Q: What does r2SCAN+D3(BJ) give for SeTe3W2 in Pm?
A: The density of states N(E) averaged over approximately EF ± 0.4 eV is 0.219 states/eV per atom.

Task: estimate the DFT (PBEsol) result for W3MoSi8 in C2/m (+3% biaxial strain in the (010) plane, other dimensions held).
Answer: density of states N(E) averaged over approximately EF ± 0.4 eV 0.161 states/eV per atom, E_strain 41.86 meV/atom and average in-plane normal stress (+ tensile, − compressive) 15.51 GPa

Q: What does r2SCAN meta-GGA give for Hf5N6Ti in P4/mmm (uniaxial strain ε = -1% along [100])?
A: The density of states N(E) averaged over approximately EF ± 0.4 eV is 0.321 states/eV per atom.

Task: estimate the SCAN result for L10 FePd (ferromagnetic order).
Answer: density of states N(E) averaged over approximately EF ± 0.4 eV 0.580 states/eV per atom, spin polarization ratio near the Fermi energy -56.32 % and largest atomic spin magnetic moment 3.159 Bohr magnetons
Measurements on FePd (P4/mmm) find an ordered moment of 3.01 μB (for Fe, extrapolated from room temperature to 0 K, by neutron diffraction).

Q: What does r2SCAN meta-GGA give for spinel Ni3S4?
A: The density of states N(E) averaged over approximately EF ± 0.4 eV is 0.583 states/eV per atom.

Q: What does DFT (PBE) give for Se5Te3Ti3W in P3m1?
A: The density of states N(E) averaged over approximately EF ± 0.4 eV is 0.541 states/eV per atom.

Q: What does DFT (PBEsol) give for Au2CuSn3 in C2/m (uniaxial strain ∥ [010]: +2%, transverse dimensions constant)?
A: The density of states N(E) averaged over approximately EF ± 0.4 eV is 0.361 states/eV per atom and the uniaxial stress (+ tensile, − compressive) is 2.163 GPa.

Task: estimate the DFT (PBE) result for N8Nb5Ta3 in Imm2 (uniaxial strain ε = +1.2% along [001]).
Answer: density of states N(E) averaged over approximately EF ± 0.4 eV 0.198 states/eV per atom, E_strain 2.326 meV/atom and uniaxial stress (+ tensile, − compressive) 5.871 GPa

Task: estimate the DFT (PBE) result for Hg2Mn2N in Cmmm (on the lattice of Mg2Mn2N).
Answer: density of states N(E) averaged over approximately EF ± 0.4 eV 0.694 states/eV per atom and largest atomic spin magnetic moment 3.622 Bohr magnetons

Q: What does DFT (PBEsol) give for NbW3S7Se in Pm (+2% uniaxial strain along [100], other dimensions held)?
A: The density of states N(E) averaged over approximately EF ± 0.4 eV is 0.229 states/eV per atom.

Q: What does DFT (PBE) give for Co4GaGe3 in Pmc21?
A: The density of states N(E) averaged over approximately EF ± 0.4 eV is 0.842 states/eV per atom.

Q: What does DFT (PBE) give for B3Ni4 in C2/c?
A: The density of states N(E) averaged over approximately EF ± 0.4 eV is 0.411 states/eV per atom.